HSE run on ZnAlON [P3m1], temperature: 300, grain: 20 finished: BTE-calculated κ_latt in the direction of easiest heat flow at 300 K (DFT-HSE06) = 66.01 W m⁻¹ K⁻¹, average lattice thermal conductivity without isotope scattering at 300 K from the Boltzmann transport equation using HSE06 = 64.92 W m⁻¹ K⁻¹, HSE06-BTE ratio of four-phonon to total scattering for heat-conducting modes at T = 300 K = 5.4 %, Λ at κ_cum/κL = 0.5 (HSE06 phonon BTE, 300 K) = 182.0 nm, lattice thermal conductivity along the a axis at 300 K from the Boltzmann transport equation with HSE06 = 66.01 W m⁻¹ K⁻¹, κ_lat along the b axis at 300 K from the phonon Boltzmann equation in HSE06 = 66.01 W m⁻¹ K⁻¹
HSE run on RaSnO3 [Pm-3m], temperature: 300 finished: BTE-calculated κ_latt in the direction of easiest heat flow at 300 K (DFT-HSE06) = 9.44 W m⁻¹ K⁻¹, average lattice thermal conductivity without isotope scattering at 300 K from the Boltzmann transport equation using HSE06 = 9.55 W m⁻¹ K⁻¹, HSE06-BTE ratio of four-phonon to total scattering for heat-conducting modes at T = 300 K = 6.0 %, Λ at κ_cum/κL = 0.5 (HSE06 phonon BTE, 300 K) = 39.9 nm, lattice thermal conductivity along the a axis at 300 K from the Boltzmann transport equation with HSE06 = 9.44 W m⁻¹ K⁻¹, κ_lat along the b axis at 300 K from the phonon Boltzmann equation in HSE06 = 9.44 W m⁻¹ K⁻¹
HSE06+D3 run on β-InSe [P63/mmc], temperature: 300 finished: BTE-calculated κ_latt in the direction of easiest heat flow at 300 K (DFT-HSE06) = 11.12 W m⁻¹ K⁻¹, average lattice thermal conductivity without isotope scattering at 300 K from the Boltzmann transport equation using HSE06 = 8.28 W m⁻¹ K⁻¹, HSE06-BTE ratio of four-phonon to total scattering for heat-conducting modes at T = 300 K = 16.8 %, Λ at κ_cum/κL = 0.5 (HSE06 phonon BTE, 300 K) = 85.5 nm, lattice thermal conductivity along the a axis at 300 K from the Boltzmann transport equation with HSE06 = 11.12 W m⁻¹ K⁻¹, κ_lat along the b axis at 300 K from the phonon Boltzmann equation in HSE06 = 11.12 W m⁻¹ K⁻¹ [lab value: InSe (R3m): thermal conductivity = 8.5 W/(m K) (in the basal plane, 295 K, beam-offset time-domain thermoreflectance)]
HSE run on Al2Ti2GeO9 [C2/c], temperature: 300 finished: BTE-calculated κ_latt in the direction of easiest heat flow at 300 K (DFT-HSE06) = 6.30 W m⁻¹ K⁻¹, average lattice thermal conductivity without isotope scattering at 300 K from the Boltzmann transport equation using HSE06 = 5.52 W m⁻¹ K⁻¹, HSE06-BTE ratio of four-phonon to total scattering for heat-conducting modes at T = 300 K = 7.7 %, Λ at κ_cum/κL = 0.5 (HSE06 phonon BTE, 300 K) = 21.6 nm, lattice thermal conductivity along the a axis at 300 K from the Boltzmann transport equation with HSE06 = 5.05 W m⁻¹ K⁻¹, κ_lat along the b axis at 300 K from the phonon Boltzmann equation in HSE06 = 5.42 W m⁻¹ K⁻¹
HSE run on MgAl2SiP4 [Pmn21], temperature: 300, grain: 20 finished: BTE-calculated κ_latt in the direction of easiest heat flow at 300 K (DFT-HSE06) = 34.99 W m⁻¹ K⁻¹, average lattice thermal conductivity without isotope scattering at 300 K from the Boltzmann transport equation using HSE06 = 35.37 W m⁻¹ K⁻¹, HSE06-BTE ratio of four-phonon to total scattering for heat-conducting modes at T = 300 K = 6.4 %, Λ at κ_cum/κL = 0.5 (HSE06 phonon BTE, 300 K) = 263.1 nm, lattice thermal conductivity along the a axis at 300 K from the Boltzmann transport equation with HSE06 = 34.61 W m⁻¹ K⁻¹, κ_lat along the b axis at 300 K from the phonon Boltzmann equation in HSE06 = 34.70 W m⁻¹ K⁻¹
HSE run on NaIrO2 [R-3m], temperature: 300 finished: BTE-calculated κ_latt in the direction of easiest heat flow at 300 K (DFT-HSE06) = 57.98 W m⁻¹ K⁻¹, average lattice thermal conductivity without isotope scattering at 300 K from the Boltzmann transport equation using HSE06 = 41.16 W m⁻¹ K⁻¹, HSE06-BTE ratio of four-phonon to total scattering for heat-conducting modes at T = 300 K = 19.3 %, Λ at κ_cum/κL = 0.5 (HSE06 phonon BTE, 300 K) = 76.1 nm, lattice thermal conductivity along the a axis at 300 K from the Boltzmann transport equation with HSE06 = 57.98 W m⁻¹ K⁻¹, κ_lat along the b axis at 300 K from the phonon Boltzmann equation in HSE06 = 57.98 W m⁻¹ K⁻¹
HSE run on ZnSbAsO6 [P42nm], temperature: 300 finished: BTE-calculated κ_latt in the direction of easiest heat flow at 300 K (DFT-HSE06) = 17.14 W m⁻¹ K⁻¹, average lattice thermal conductivity without isotope scattering at 300 K from the Boltzmann transport equation using HSE06 = 17.35 W m⁻¹ K⁻¹, HSE06-BTE ratio of four-phonon to total scattering for heat-conducting modes at T = 300 K = 5.3 %, Λ at κ_cum/κL = 0.5 (HSE06 phonon BTE, 300 K) = 67.4 nm, lattice thermal conductivity along the a axis at 300 K from the Boltzmann transport equation with HSE06 = 16.90 W m⁻¹ K⁻¹, κ_lat along the b axis at 300 K from the phonon Boltzmann equation in HSE06 = 16.90 W m⁻¹ K⁻¹
HSE run on IrPS [Pmn21], temperature: 300 finished: BTE-calculated κ_latt in the direction of easiest heat flow at 300 K (DFT-HSE06) = 97.81 W m⁻¹ K⁻¹, average lattice thermal conductivity without isotope scattering at 300 K from the Boltzmann transport equation using HSE06 = 75.21 W m⁻¹ K⁻¹, HSE06-BTE ratio of four-phonon to total scattering for heat-conducting modes at T = 300 K = 1.8 %, Λ at κ_cum/κL = 0.5 (HSE06 phonon BTE, 300 K) = 260.3 nm, lattice thermal conductivity along the a axis at 300 K from the Boltzmann transport equation with HSE06 = 97.81 W m⁻¹ K⁻¹, κ_lat along the b axis at 300 K from the phonon Boltzmann equation in HSE06 = 53.26 W m⁻¹ K⁻¹
HSE run on Ta2O5 [C2/c], temperature: 300 finished: BTE-calculated κ_latt in the direction of easiest heat flow at 300 K (DFT-HSE06) = 12.67 W m⁻¹ K⁻¹, average lattice thermal conductivity without isotope scattering at 300 K from the Boltzmann transport equation using HSE06 = 9.15 W m⁻¹ K⁻¹, HSE06-BTE ratio of four-phonon to total scattering for heat-conducting modes at T = 300 K = 8.0 %, Λ at κ_cum/κL = 0.5 (HSE06 phonon BTE, 300 K) = 15.5 nm, lattice thermal conductivity along the a axis at 300 K from the Boltzmann transport equation with HSE06 = 12.67 W m⁻¹ K⁻¹, κ_lat along the b axis at 300 K from the phonon Boltzmann equation in HSE06 = 12.20 W m⁻¹ K⁻¹ [lab value: Ta2O5 (phase not stated): thermal conductivity = 0.12 W/(m K) (cross-plane, 0.5-2.0 um sputtered film on silicon)]
HSE run on CdGa2GeAs4 [I-42m], temperature: 300 finished: BTE-calculated κ_latt in the direction of easiest heat flow at 300 K (DFT-HSE06) = 14.28 W m⁻¹ K⁻¹, average lattice thermal conductivity without isotope scattering at 300 K from the Boltzmann transport equation using HSE06 = 14.26 W m⁻¹ K⁻¹, HSE06-BTE ratio of four-phonon to total scattering for heat-conducting modes at T = 300 K = 9.1 %, Λ at κ_cum/κL = 0.5 (HSE06 phonon BTE, 300 K) = 209.2 nm, lattice thermal conductivity along the a axis at 300 K from the Boltzmann transport equation with HSE06 = 14.28 W m⁻¹ K⁻¹, κ_lat along the b axis at 300 K from the phonon Boltzmann equation in HSE06 = 14.28 W m⁻¹ K⁻¹
HSE06+D3 run on CsTiNbO5 [Pnma], temperature: 300 finished: BTE-calculated κ_latt in the direction of easiest heat flow at 300 K (DFT-HSE06) = 5.40 W m⁻¹ K⁻¹, average lattice thermal conductivity without isotope scattering at 300 K from the Boltzmann transport equation using HSE06 = 2.89 W m⁻¹ K⁻¹, HSE06-BTE ratio of four-phonon to total scattering for heat-conducting modes at T = 300 K = 6.5 %, Λ at κ_cum/κL = 0.5 (HSE06 phonon BTE, 300 K) = 9.2 nm, lattice thermal conductivity along the a axis at 300 K from the Boltzmann transport equation with HSE06 = 2.11 W m⁻¹ K⁻¹, κ_lat along the b axis at 300 K from the phonon Boltzmann equation in HSE06 = 5.40 W m⁻¹ K⁻¹
HSE run on ZnGeN2 [I-42d], temperature: 300 finished: BTE-calculated κ_latt in the direction of easiest heat flow at 300 K (DFT-HSE06) = 70.51 W m⁻¹ K⁻¹, average lattice thermal conductivity without isotope scattering at 300 K from the Boltzmann transport equation using HSE06 = 71.71 W m⁻¹ K⁻¹, HSE06-BTE ratio of four-phonon to total scattering for heat-conducting modes at T = 300 K = 3.2 %, Λ at κ_cum/κL = 0.5 (HSE06 phonon BTE, 300 K) = 309.7 nm, lattice thermal conductivity along the a axis at 300 K from the Boltzmann transport equation with HSE06 = 62.93 W m⁻¹ K⁻¹, κ_lat along the b axis at 300 K from the phonon Boltzmann equation in HSE06 = 62.93 W m⁻¹ K⁻¹
HSE run on 2H-YCuO2, temperature: 300 finished: BTE-calculated κ_latt in the direction of easiest heat flow at 300 K (DFT-HSE06) = 37.62 W m⁻¹ K⁻¹, average lattice thermal conductivity without isotope scattering at 300 K from the Boltzmann transport equation using HSE06 = 28.59 W m⁻¹ K⁻¹, HSE06-BTE ratio of four-phonon to total scattering for heat-conducting modes at T = 300 K = 8.1 %, Λ at κ_cum/κL = 0.5 (HSE06 phonon BTE, 300 K) = 237.6 nm, lattice thermal conductivity along the a axis at 300 K from the Boltzmann transport equation with HSE06 = 23.32 W m⁻¹ K⁻¹, κ_lat along the b axis at 300 K from the phonon Boltzmann equation in HSE06 = 23.32 W m⁻¹ K⁻¹
HSE run on 3C-SiC [F-43m], temperature: 300 finished: BTE-calculated κ_latt in the direction of easiest heat flow at 300 K (DFT-HSE06) = 529.86 W m⁻¹ K⁻¹, average lattice thermal conductivity without isotope scattering at 300 K from the Boltzmann transport equation using HSE06 = 624.31 W m⁻¹ K⁻¹, HSE06-BTE ratio of four-phonon to total scattering for heat-conducting modes at T = 300 K = 1.3 %, Λ at κ_cum/κL = 0.5 (HSE06 phonon BTE, 300 K) = 570.2 nm, lattice thermal conductivity along the a axis at 300 K from the Boltzmann transport equation with HSE06 = 529.86 W m⁻¹ K⁻¹, κ_lat along the b axis at 300 K from the phonon Boltzmann equation in HSE06 = 529.86 W m⁻¹ K⁻¹ [lab value: thermal conductivity = 4.9 W/(cm K) (β)]
HSE run on MgCoCr4O8 [F-43m], temperature: 300 (remark: without scattering by spins) finished: BTE-calculated κ_latt in the direction of easiest heat flow at 300 K (DFT-HSE06) = 50.35 W m⁻¹ K⁻¹, average lattice thermal conductivity without isotope scattering at 300 K from the Boltzmann transport equation using HSE06 = 51.00 W m⁻¹ K⁻¹, lattice thermal conductivity along the a axis at 300 K from the Boltzmann transport equation with HSE06 = 50.35 W m⁻¹ K⁻¹, κ_lat along the b axis at 300 K from the phonon Boltzmann equation in HSE06 = 50.35 W m⁻¹ K⁻¹, lattice thermal cond. κ_latt ∥ c (T = 300 K, HSE06, Boltzmann eq.) = 50.35 W m⁻¹ K⁻¹
HSE run on Cu3GeTa2NbO11 [C2/c], temperature: 300 finished: BTE-calculated κ_latt in the direction of easiest heat flow at 300 K (DFT-HSE06) = 2.84 W m⁻¹ K⁻¹, average lattice thermal conductivity without isotope scattering at 300 K from the Boltzmann transport equation using HSE06 = 2.13 W m⁻¹ K⁻¹, HSE06-BTE ratio of four-phonon to total scattering for heat-conducting modes at T = 300 K = 22.0 %, Λ at κ_cum/κL = 0.5 (HSE06 phonon BTE, 300 K) = 5.5 nm, lattice thermal conductivity along the a axis at 300 K from the Boltzmann transport equation with HSE06 = 1.84 W m⁻¹ K⁻¹, κ_lat along the b axis at 300 K from the phonon Boltzmann equation in HSE06 = 1.67 W m⁻¹ K⁻¹